## Ta2O5 (space group I4/mmm)
PBEsol results
minimum optical phonon frequency ω_min at the Γ point (imaginary modes negative): -176.9 cm^-1
one-third of the trace of the high-frequency dielectric tensor: 4.195
zero-frequency electronic refractive index (directional average): 2.048
measured: Ta2O5 (phase not stated): electronic permittivity 4.84 (from refractive index squared), refractive index 2.24 (single crystal, at 514.5 nm)

## triclinic CaGe2O5, (010) plane strained biaxially by +3%
r2SCAN results
volume: 12 Å³ per atom
measured: unstrained CaGe2O5 (P-1): volume 11.35 Å³/atom (diffraction)

## rhombohedral Ti2Nb5 intermetallic (space group R-3m)
RPA@r2SCAN results
E_form: 0.0 eV per atom

## tetragonal calcium vanadium oxide (Ca2VO4) (space group I4/mmm)
HSE06 results
stiffness matrix element C44: 79.02 GPa
largest local magnetic moment (spin contribution): 0.831 Bohr magnetons
Poisson's ratio (Voigt–Reuss–Hill average): 0.260
aggregate compressional wave velocity VP: 8.329 km s⁻¹
transverse elastic wave velocity in the polycrystal: 4.746 km s⁻¹
Debye temperature from elastic constants: 685.1 K

## Cd2InSn (space group P21/m), on the lattice of Ag2InSn
PBEsol results
mean density of states in a window of roughly ±0.4 eV centred on EF: 0.380 states/eV per atom

## monoclinic zirconium palladium nickel silicide (ZrPd2NiSi4) (space group Pm)
MACE-MPA-0 (machine-learned potential) results
volume: 15 Å³ per atom

## monoclinic SnCdAg2Se3Te (space group Cm)
HSE12 results
volume: 29 Å³ per atom

## Fe2S3N (space group Pm)
r2SCAN results
net magnetization: 0.2 μ_B/atom

## XA-type CoFe2Si, (001) plane strained biaxially by +3%
LDA results
net magnetization: 1.2 μ_B/atom
measured: unstrained CoFe2Si (F-43m): saturation moment per atom 1.3 μB (polycrystal, 1.8 K, SQUID magnetometry)

## AlMn2B2 MAB phase (space group Cmmm), uniaxial [001] strain of +2%
HSE06 results
calculated band gap Eg: 0.0 eV
measured: unstrained AlMn2B2 (Cmmm): band gap 0 eV (metallic, no gap)

## trigonal Ti3SbO2 (space group P-3m1)
r2SCAN results
mean density of states in a window of roughly ±0.2 eV centred on EF: 0.795 states/eV per atom

## molybdenum rhenium selenide (MoReSe4), sheet, uniaxial strain εxx = +0.5%, x ∥ shortest lattice vector
r2SCAN results
in-plane transverse strain: -0.096 %

## orthorhombic Sc4SbS2 (space group Cmcm), (001) plane strained biaxially by -1.5%
r2SCAN results
volume: 20 Å³ per atom

## orthorhombic Ba2CdBi2 intermetallic (space group Cmc21)
mTASK results
calculated band gap Eg: 1.0 eV

## tetragonal RuNi5Cu4 intermetallic (space group P4/mmm)
PBEsol results
mean density of states in a window of roughly ±0.2 eV centred on EF: 1.363 states/eV per atom

## trigonal molybdenum zirconium tin selenide (MoZrSnSe6) (space group P312)
r2SCAN+rVV10 results
G_VRH: 21.12 GPa
modulus of elasticity (Hill average): 53.05 GPa
stiffness matrix element C11: 96.17 GPa
stiffness matrix element C12: 32.43 GPa
stiffness matrix element C13: 17.92 GPa
stiffness matrix element C33: 37.56 GPa

## monoclinic Ca4Sr2SeTe5 (space group C2/m), uniaxial [010] strain of -1%
r2SCAN results
volume: 33 Å³ per atom

## infinite-layer NiYO2
PBEsol results
remark: doubtful
largest local magnetic moment (spin contribution): 0.131 Bohr magnetons

## monoclinic WOCl2 (space group C2/m), at p = 3 GPa
HSE06 results
calculated band gap Eg: 0.0 eV

## Al5InSb2As4 (space group P3m1)
r2SCAN results
ρ_calc: 4.236 g cm⁻³
nearest-neighbor distance averaged over all atoms: 2.502 Å
lattice constant a: 4.184 Å
c: 20.51 Å
average Sb-site bond length (4 nearest neighbors): 2.643 Å

## Ba6AlBiSb (space group P-6)
r2SCAN results
mean density of states in a window of roughly ±0.2 eV centred on EF: 0.917 states/eV per atom

## trigonal Nb4CoPtAl6 intermetallic (space group P-3m1), (0001) plane strained biaxially by -2.4%
PBEsol results
volume: 14 Å³ per atom

## C6H5I2N (space group P212121), +2% biaxial strain in the (010) plane
r2SCAN+D3(BJ) results
me*: 1.80 m₀

## orthorhombic nickel copper oxide (NiCu3O6) (space group Cmmm)
r2SCAN+rVV10 results
E_form: -0.7 eV per atom